Computed values

[CHGNet 0.3.0 (machine-learned potential)] NbAs (I4₁md, #109): frequency of the lowest Γ-point optical mode (negative values denote imaginary frequencies) = 83.61 cm⁻¹
[DFT-PBE] cubic Li₂S (remark: without LO-TO splitting): highest optical phonon frequency at Γ = 379 cm⁻¹; vs expt.: highest zone-centre phonon = 373 cm⁻¹ (powder, Raman spectroscopy)
[PBE0@PBE] h-BN, relaxed from P63/mmc: computed minimum direct band gap = 5.518 eV; vs expt.: BN (hexagonal (layered), P63/mmc): smallest direct gap = 6.42 eV (film, 300 K, photocurrent excitation spectroscopy)
[rev-vdW-DF2] HfWS₄ (P4̄m2, #115): electronic density of states near the Fermi level (within about 0.2 eV) = 0.705 states/eV per atom
[r2SCAN+rVV10] Hg₄S₃Se (C2/m, #12): electronic density of states near the Fermi level (within about 0.2 eV) = 0.395 states/eV per atom
[DFT-PBE] HfZr3O8 (Amm2) (remark: doubtful: it includes the strain energy of another functional's geometry): ΔHf = -3.55 eV per atom
[HSE06@PBE] LiBiSe₂ (R3̄m, #166): computed minimum direct band gap = 1.475 eV
[SevenNet-l3i5 (machine-learned potential)] CaPd₂ZrSn₂ (R3m, #160): bulk modulus B0 = 78 GPa